When antiperovskite Mn3RhN (Pm-3m) is calculated with DFT-r2SCAN, the volume is 12 Å3/atom. Measurements on it find a volume of 12.21 Å³/atom (diffraction).

We ran DFT-r2SCAN on Zn₂Mg₄Li₃ (No. 164) and found that its volume is 18 Å3/atom.

When ilmenite-type TiMgO₃ is calculated with r2SCAN+rVV10, the volume is 10 Å3/atom. When TiMgO3 (R-3) is measured, the volume is 10.25 Å³/atom (diffraction).

We ran r2SCAN+U on V₃ZnO₈ (No. 45) and found that its volume is 12 Å3/atom. Measurements on it find a volume of 12.44 Å³/atom (diffraction).

When MgAg₂GeS₄ (No. 121) is calculated with DFT-r2SCAN, the volume is 22 Å3/atom.

We ran DFT-r2SCAN on Sc4Mg3Cu (P4/mmm) and found that its volume is 22 Å3/atom.

We ran r2SCAN0 on Mg3ZnTe4 (P-43m) and found that its volume is 32 Å3/atom.

We ran DFT-r2SCAN on Mg₄SrGe₂ (No. 136) and found that its volume is 23 Å3/atom.

We ran r2SCAN+rVV10 on CdMg₂Te₃ (No. 9) and found that its volume is 34 Å3/atom.

We ran DFT-r2SCAN on Sn₄Mn₄La₃ (No. 71) and found that its volume is 25 Å3/atom.

We ran DFT-PBEsol on La₂Sr₂O₅ (No. 64) and found that its volume is 16 Å3/atom.

We ran DFT-r2SCAN on Na₂K (No. 164) and found that its volume is 49 Å3/atom. Measurements on Na2K (P63/mmc) find a volume of 49.76 Å³/atom (diffraction).

We ran DFT-r2SCAN on rock-salt CeO and found that its volume is 16 Å3/atom.

When tetragonal ScKRb₂F₆ is calculated with DFT-r2SCAN, the volume is 18 Å3/atom. As measured, ScKRb2F6 (I4/m) has a volume of 18.27 Å³/atom (240 K, diffraction).

We ran DFT-r2SCAN on InPt₂Sr₂ (No. 15) and found that its volume is 25 Å3/atom. When it is measured, the volume is 24.86 Å³/atom (diffraction).

When Mg2HgCdS4 (I-42m) is calculated with DFT-r2SCAN, the volume is 24 Å3/atom.

We ran DFT-r2SCAN on AlAgBr₄ (No. 112) and found that its volume is 34 Å3/atom.

When InAgTi₄ (No. 123) is calculated with DFT-r2SCAN, the volume is 18 Å3/atom.

We ran DFT-r2SCAN on PbCd₂SiP₄ (No. 82) and found that its volume is 24 Å3/atom.

When In₂MgN₂ (No. 166) is calculated with r2SCAN+rVV10, the volume is 14 Å3/atom.

When Bi2O3 (P-421c) is calculated with DFT-r2SCAN, the volume is 17 Å3/atom. In the lab, it shows a volume of 16.91 Å³/atom (diffraction).

We ran DFT-r2SCAN on Ru₆ScP₄ (No. 187) and found that its volume is 14 Å3/atom.

When Mo₂S₃ (No. 11) is calculated with DFT-r2SCAN, the volume is 17 Å3/atom. Experiment gives Mo2S3 (P21/m) a volume of 16.48 Å³/atom (diffraction).

When ordered Hf₀.₅Zr₀.₅C (No. 123) is calculated with DFT-r2SCAN, the volume is 13 Å3/atom.

When Zn₄Mg₂Sr (No. 71) is calculated with DFT-r2SCAN, the volume is 21 Å3/atom.

We ran r2SCANh on Zr₂Sm₂O₇ (No. 227) and found that its volume is 14 Å3/atom.

We ran DFT-r2SCAN on CaLiP (No. 62) and found that its volume is 19 Å3/atom.

We ran DFT-r2SCAN on GaRhTa (No. 62) and found that its volume is 15 Å3/atom.

When Ca₂K₂Si₂O₇ (No. 12) is calculated with DFT-r2SCAN, the volume is 15 Å3/atom.

When Lu2MoO6 (C2/c) is calculated with r2SCANh, the volume is 12 Å3/atom.

We ran r2SCAN+U on CaNiCrO₉P₂ (No. 62) and found that its volume is 12 Å3/atom.

When CdAgTe₄ (No. 14) is calculated with DFT-r2SCAN, the volume is 30 Å3/atom.